Ba<sub>2</sub>Ca<sub>2</sub>SiGeSe<sub>8</sub> [Pm, No. 6] (constrained to the Ba<sub>2</sub>Ca<sub>2</sub>SiGeS<sub>8</sub> lattice) was studied in MACE-MPA-0 (machine-learned potential) (remark: without LO-TO splitting), where its maximum zone-center phonon frequency (no LO-TO splitting) equals 448 cm-1.

In<sub>4</sub>NP<sub>3</sub> [R3m, No. 160] (+3% equibiaxial strain in (0001)) was studied in DFT (PBEsol) (remark: without LO-TO splitting), where its maximum zone-center phonon frequency (no LO-TO splitting) equals 487 cm-1.

NiAs-type ScTe [P63/mmc] (+1% uniaxial strain along [1-100]) was studied in DFT (PBEsol) (remark: without LO-TO splitting), where its maximum zone-center phonon frequency (no LO-TO splitting) equals 226 cm-1.

When unstrained YNbO4 (M fergusonite (monoclinic), C2/c) is measured, the highest zone-centre phonon is 832 cm⁻¹ (Raman-active modes only, Raman spectroscopy). tetragonal yttrium niobate [I4<sub>1</sub>/a, No. 88] (+1.5% [001] uniaxial strain, lateral dimensions fixed) was studied in DFT (PBEsol) (remark: without LO-TO splitting), where its maximum zone-center phonon frequency (no LO-TO splitting) equals 785 cm-1.

intermetallic TiCuAl<sub>4</sub> [Amm2, No. 38] was studied in DFT (PBEsol) (remark: without LO-TO splitting), where its maximum zone-center phonon frequency (no LO-TO splitting) equals 359 cm-1.

Hf6CNO [P312] (-3% uniaxial strain along [1-100]) was studied in r2SCAN meta-GGA (remark: without LO-TO splitting), where its maximum zone-center phonon frequency (no LO-TO splitting) equals 621 cm-1.

intermetallic Ir<sub>2</sub>CoNi [C2/m, No. 12] (+1.5% [100] uniaxial strain, lateral dimensions fixed) was studied in DFT (PBEsol) (remark: without LO-TO splitting), where its maximum zone-center phonon frequency (no LO-TO splitting) equals 251 cm-1.

Within r2SCAN meta-GGA, L21 TiCo<sub>2</sub>Al (remark: without LO-TO splitting) is found to have a maximum zone-center phonon frequency (no LO-TO splitting) of 352 cm-1.

Within optB86b-vdW, purple gold (AuAl<sub>2</sub>) (-1.5% equibiaxial strain in (111)) (remark: without LO-TO splitting) is found to have a maximum zone-center phonon frequency (no LO-TO splitting) of 269 cm-1.

intermetallic Hf<sub>4</sub>Au<sub>4</sub>InGa<sub>3</sub> [P-43m, No. 215] (P = 4 GPa) was studied in HSE06 hybrid DFT (remark: without LO-TO splitting), where its maximum zone-center phonon frequency (no LO-TO splitting) equals 204 cm-1.

D022 vanadium trialuminide (+1.6% strain applied along the [100] axis) was studied in MACE-MPA-0 (machine-learned potential) (remark: without LO-TO splitting), where its maximum zone-center phonon frequency (no LO-TO splitting) equals 325 cm-1.

Within DFT (PBEsol), CaGeP<sub>2</sub>O<sub>8</sub> [C2/m, No. 12] (remark: without LO-TO splitting) is found to have a maximum zone-center phonon frequency (no LO-TO splitting) of 1180 cm-1.

Within DFT (PBEsol), indium aluminum nitride (InAl<sub>2</sub>N<sub>3</sub>) [P-3m1, No. 164] (P = 1.5 GPa) (remark: without LO-TO splitting) is found to have a maximum zone-center phonon frequency (no LO-TO splitting) of 706 cm-1.

Within rigid-ion Morse (force field), SiGeO<sub>4</sub> [P1, No. 1] (P = 4 GPa) (remark: without LO-TO splitting) is found to have a maximum zone-center phonon frequency (no LO-TO splitting) of 1056 cm-1.

intermetallic HfRhNiCu [Pmmm, No. 47] (ε<sub>biax</sub> = +1.6% in the (001) plane, all other strains zero) was studied in HSE06 hybrid DFT (remark: without LO-TO splitting), where its maximum zone-center phonon frequency (no LO-TO splitting) equals 226 cm-1.

Experimentally, WSSe (Janus 2H-type monolayer, P3m1) has a highest zone-centre phonon of 420 cm⁻¹ (monolayer, 298 K, Raman). WSSe [P-6m2, No. 187] was studied in SevenNet-0+D3(BJ) (machine-learned potential) (remark: without LO-TO splitting), where its maximum zone-center phonon frequency (no LO-TO splitting) equals 399 cm-1.

Ga<sub>7</sub>P<sub>3</sub>As<sub>3</sub>Sb [R3m, No. 160] (-1.2% strain applied along the [0001] axis) was studied in MACE-MPA-0 (machine-learned potential) (remark: without LO-TO splitting), where its maximum zone-center phonon frequency (no LO-TO splitting) equals 361 cm-1.

Experiment gives unstrained BaO2 (I4/mmm) a highest zone-centre phonon of 843 cm⁻¹ (powder, Raman). Within DFT (PBEsol), barium peroxide (BaO<sub>2</sub>) [Cmcm, No. 63] (-2.4% strain applied along the [010] axis) (remark: without LO-TO splitting) is found to have a maximum zone-center phonon frequency (no LO-TO splitting) of 893 cm-1.

Within HSE06 hybrid DFT, La3Zn2Ga [P4/mmm] (-0.75% biaxial strain in the (100) plane) (remark: without LO-TO splitting) is found to have a maximum zone-center phonon frequency (no LO-TO splitting) of 120 cm-1.

Ba2GaAl [R3m] (+3% biaxial strain in the (0001) plane) was studied in HSE06 hybrid DFT (remark: without LO-TO splitting), where its maximum zone-center phonon frequency (no LO-TO splitting) equals 270 cm-1.

intermetallic CdZnSn<sub>2</sub>Bi<sub>4</sub> [I-4, No. 82] (P = 4.5 GPa) was studied in DFT (PBEsol) (remark: without LO-TO splitting), where its maximum zone-center phonon frequency (no LO-TO splitting) equals 193 cm-1.

Within PET-OMat-S (machine-learned potential), intermetallic Mo<sub>2</sub>RhNi [I4/mmm, No. 139] (remark: without LO-TO splitting) is found to have a maximum zone-center phonon frequency (no LO-TO splitting) of 230 cm-1.

Within DFT (PBEsol), In<sub>3</sub>AlP<sub>3</sub>N [Pmm2, No. 25] (remark: without LO-TO splitting) is found to have a maximum zone-center phonon frequency (no LO-TO splitting) of 471 cm-1.

Within r2SCAN meta-GGA, YOs<sub>2</sub>GeAs [I4mm, No. 107] (remark: without LO-TO splitting) is found to have a maximum zone-center phonon frequency (no LO-TO splitting) of 288 cm-1.

strontium gallium aluminum telluride (SrGaAlTe<sub>4</sub>) [P4/nbm, No. 125] was studied in PET-OMat-S (machine-learned potential) (remark: without LO-TO splitting), where its maximum zone-center phonon frequency (no LO-TO splitting) equals 322 cm-1.

Within HSE12s, intermetallic TaRhPt [P6<sub>3</sub>/mmc, No. 194] (remark: without LO-TO splitting) is found to have a maximum zone-center phonon frequency (no LO-TO splitting) of 195 cm-1.

calcium copper indium sulfide (CaCu<sub>2</sub>InS<sub>4</sub>) [I-42m, No. 121] was studied in DFT (PBEsol) (remark: without LO-TO splitting), where its maximum zone-center phonon frequency (no LO-TO splitting) equals 336 cm-1.

Within DFT-LDA, YB6 [Pm-3m] (remark: without LO-TO splitting) is found to have a maximum zone-center phonon frequency (no LO-TO splitting) of 1391 cm-1.

Al4BP5 [R3m] (on the lattice of Al4BAs5) was studied in r2SCAN meta-GGA (remark: without LO-TO splitting), where its maximum zone-center phonon frequency (no LO-TO splitting) equals 653 cm-1.

Sr<sub>2</sub>Ru<sub>2</sub>NiIrAs<sub>4</sub> [C222, No. 21] was studied in DFT (PBEsol) (remark: without LO-TO splitting), where its maximum zone-center phonon frequency (no LO-TO splitting) equals 277 cm-1.

Within rev-vdW-DF2, PtPdTe<sub>3</sub>S [P3m1, No. 156] (remark: without LO-TO splitting) is found to have a maximum zone-center phonon frequency (no LO-TO splitting) of 243 cm-1.

Within HISS, Zr2AgAuZn2 [P-6m2] (remark: without LO-TO splitting) is found to have a maximum zone-center phonon frequency (no LO-TO splitting) of 241 cm-1.